Computed values

With HSE06@PBE, we obtain for orthorhombic ZnGaAlO4 (Imma, orthorhombic) (+1% (001) biaxial strain) a calculated Eg^dir of 5.001 eV.
Measurements on unstrained AlN (P63mc) find a volume of 10.43 Å³/atom (diffraction). With rev-vdW-DF2, we obtain for wurtzite AlN (P63mc) (-1.5% uniaxial strain along [11-20]) a V/N of 10.5 Å3/atom.